DFT results

r²SCAN gives YMgCo4 in F-43m a highest magnetic moment on any atom of 1.72 μB, a volume magnetization μ0M of 0.75 T, an absolute value of the spin polarization at EF of 65 % and an E(lowest non-FM order) − E(FM) of 63.6 meV per magnetic atom. Experimentally, it has an ordered moment of 1 μB (for Co, spontaneous magnetization per Co atom). r2SCAN+U predicts that Co2F2O3Se in Pnma, #62 has a highest magnetic moment on any atom of 2.63 μB, a volume magnetization μ0M of 0.00 T and an E(lowest non-FM order) − E(FM) of -10 meV per magnetic atom. r²SCAN gives Y6NiGa3Ge2 in P21/m (remark: the magnetic order is undecided) a highest magnetic moment on any atom of 0.10 μB, a volume magnetization μ0M of 0.06 T and an absolute value of the spin polarization at EF of 27 %. r²SCAN gives AuFe2Pd in P4mm, #99 a highest magnetic moment on any atom of 3.14 μB, a volume magnetization μ0M of 1.29 T, an absolute value of the spin polarization at EF of 67 % and an E(lowest non-FM order) − E(FM) of 9.8 meV per magnetic atom. r2SCAN+U predicts that GaMnO8P2 in P-1, #2 has a highest magnetic moment on any atom of 3.32 μB, a volume magnetization μ0M of 0.00 T and an E(lowest non-FM order) − E(FM) of -1 meV per magnetic atom. r²SCAN predicts that IMn2Pd9 in P-4m2, #115 (remark: the magnetic order is undecided) has a highest magnetic moment on any atom of 4.20 μB, a volume magnetization μ0M of 0.00 T, an absolute value of the spin polarization at EF of 0.00 % and an E(lowest non-FM order) − E(FM) of -34 meV per magnetic atom. r²SCAN predicts that IrNi3O4 in Pm-3m, #221 has a highest magnetic moment on any atom of 1.55 μB, a volume magnetization μ0M of 0.00 T, an absolute value of the spin polarization at EF of 0.00 % and an E(lowest non-FM order) − E(FM) of -74 meV per magnetic atom. r²SCAN gives Hf4MnO14Rb3Rh2 in P-1, #2 (remark: the magnetic order is undecided) a highest magnetic moment on any atom of 3.26 μB, a volume magnetization μ0M of 0.12 T and an E(lowest non-FM order) − E(FM) of 0.0 meV per magnetic atom. HSE predicts that Al20Ga6Na2NiO41 in C2/m, #12 (remark: the magnetic order is undecided) has a highest magnetic moment on any atom of 1.68 μB and a volume magnetization μ0M of 0.03 T. r²SCAN gives GaNi5Te2 in I4/mmm, #139 a highest magnetic moment on any atom of 0.31 μB, a volume magnetization μ0M of 0.00 T, an absolute value of the spin polarization at EF of 0.00 % and an E(lowest non-FM order) − E(FM) of -4 meV per magnetic atom. r²SCAN gives B4CrNi4W3 in Pmn21, #31 (remark: the magnetic order is undecided) a highest magnetic moment on any atom of 2.04 μB, a volume magnetization μ0M of 0.00 T, an absolute value of the spin polarization at EF of 0.00 % and an E(lowest non-FM order) − E(FM) of -4 meV per magnetic atom. r2SCAN+U+rVV10 predicts that As12H14Mn13O38 in P-1, #2 (remark: the magnetic order is undecided) has a highest magnetic moment on any atom of 4.25 μB, a volume magnetization μ0M of 0.05 T and an E(lowest non-FM order) − E(FM) of -5 meV per magnetic atom.